Computed values

Calculations on Au9InSn2 (space group P-6m2) (+1.5% biaxial strain in the (0001) plane) with DFT (r2SCAN) yield a density of states within about 0.4 eV of the Fermi energy of 0.330 states/eV per atom and an average in-plane stress (σxx + σyy)/2 (tensile > 0) of 0.645 GPa.

With HISS, we obtain for tetragonal Fe7InCN (space group No. 129) (remark: doubtful: the cells may be in different spin or electronic states, so their differences needn't come from the stated change) a density of states within about 0.4 eV of the Fermi energy of 0.190 states/eV per atom, a spin polarisation in the vicinity of the Fermi level of -43.70 % and a maximum local spin moment of 3.247 μ_B.

Calculations on rhombohedral W6Cu7 (space group No. 166) with N12 yield a density of states within about 0.4 eV of the Fermi energy of 0.722 states/eV per atom.

Calculations on Mn2Ga5 (space group P4/mbm) (at 6 GPa) with DFT (PBEsol) yield a density of states within about 0.4 eV of the Fermi energy of 0.456 states/eV per atom, a spin polarisation in the vicinity of the Fermi level of -21.93 % and a maximum local spin moment of 1.945 μ_B. In the lab, Mn2Ga5 (P4/mbm) at ambient pressure shows an ordered moment of 1.777 μB (for Mn, neutron diffraction).

With hybrid DFT (HSE06), we obtain for Ti5Mo6Cu (space group Immm) a density of states within about 0.4 eV of the Fermi energy of 0.969 states/eV per atom.

Calculations on tetragonal Ga7N5P2 (space group No. 119) with DFT (PBEsol) yield a density of states within about 0.4 eV of the Fermi energy of 0.075 states/eV per atom.

With DFT (PBEsol), we obtain for orthorhombic Ti6Co4Si3Ge3 (space group No. 38) a density of states within about 0.4 eV of the Fermi energy of 0.803 states/eV per atom.

With hybrid DFT (HSE06), we obtain for Sn6Ge5Pb (space group P3m1) a density of states within about 0.4 eV of the Fermi energy of 0.115 states/eV per atom.

With DFT (r2SCAN), we obtain for Ba3SrV2O8 (space group Amm2) a density of states within about 0.4 eV of the Fermi energy of 0.268 states/eV per atom, a spin polarisation in the vicinity of the Fermi level of 97.85 % and a maximum local spin moment of 1.029 μ_B.

With DFT-LDA, we obtain for orthorhombic AgFe2SbTe4 (space group No. 39) (+2.4% (001) biaxial strain) a density of states within about 0.4 eV of the Fermi energy of 0.870 states/eV per atom, a spin polarisation in the vicinity of the Fermi level of 6.84 % and a maximum local spin moment of 2.476 μ_B.

With hybrid DFT (HSE06), we obtain for Pd3Ni13 (space group P-6m2) (at 5 GPa) a density of states within about 0.4 eV of the Fermi energy of 0.392 states/eV per atom, a spin polarisation in the vicinity of the Fermi level of -49.41 % and a maximum local spin moment of 1.108 μ_B.

With DFT (r2SCAN), we obtain for orthorhombic ScRhSn (space group No. 62) a density of states within about 0.4 eV of the Fermi energy of 0.465 states/eV per atom.

Calculations on tetragonal ZrTa2Fe3 (space group No. 123) (spin-paired calculation) with DFT-LDA yield a density of states within about 0.4 eV of the Fermi energy of 1.110 states/eV per atom.

With DFT (PBEsol), we obtain for Nb3Si5C8 (space group P3m1) a density of states within about 0.4 eV of the Fermi energy of 0.354 states/eV per atom.

Calculations on tetragonal Hf2MnAu9 (space group No. 123) (at the lattice parameters of Nb2MnAu9) with DFT-LDA yield a density of states within about 0.4 eV of the Fermi energy of 0.851 states/eV per atom, a spin polarisation in the vicinity of the Fermi level of -20.30 % and a maximum local spin moment of 4.170 μ_B.

Calculations on tetragonal Sc2AsSb (space group No. 123) with rMS-RPBEl yield a density of states within about 0.4 eV of the Fermi energy of 0.150 states/eV per atom.

With DFT (PBEsol), we obtain for tetragonal BaNb5O8 (space group No. 83) a density of states within about 0.4 eV of the Fermi energy of 0.200 states/eV per atom.

With vdW-DF-cx, we obtain for orthorhombic Ru4O5 (space group No. 63) a density of states within about 0.4 eV of the Fermi energy of 0.827 states/eV per atom.

With DFT (r2SCAN), we obtain for B2Al5As4Bi3 (space group R3m) (at 2 GPa) a density of states within about 0.4 eV of the Fermi energy of 0.112 states/eV per atom.

Calculations on monoclinic Ag2Sb2MnSe6 (space group No. 12) with LDA+SOC yield a density of states within about 0.4 eV of the Fermi energy of 0.394 states/eV per atom, a maximum local spin moment of 3.646 μ_B and a maximum absolute local orbital moment of 0.037 μ_B.

Calculations on monoclinic CuWS4 (space group No. 13) (pressurized to 2 GPa) with HISS+SOC yield a density of states within about 0.4 eV of the Fermi energy of 0.367 states/eV per atom.

Calculations on tetragonal V2Ru4ZnSi (space group No. 129) (+3% (100) biaxial strain) with DFT (r2SCAN) yield a density of states within about 0.4 eV of the Fermi energy of 0.305 states/eV per atom and an average in-plane stress (σxx + σyy)/2 (tensile > 0) of 11.70 GPa.

Calculations on monoclinic Ca2Ag7AuP4 (space group No. 6) (biaxially strained by +2.4% in the (001) plane, cell otherwise fixed) with DFT (PBEsol) yield a density of states within about 0.4 eV of the Fermi energy of 0.178 states/eV per atom, a ΔE vs. the undeformed cell of 12.72 meV/atom and an average in-plane stress (σxx + σyy)/2 (tensile > 0) of 4.548 GPa.

Calculations on Ba4BiO6 (space group R-3c) (+2.4% biaxial strain in the (10-10) plane) with BLYP yield a density of states within about 0.4 eV of the Fermi energy of 0.236 states/eV per atom.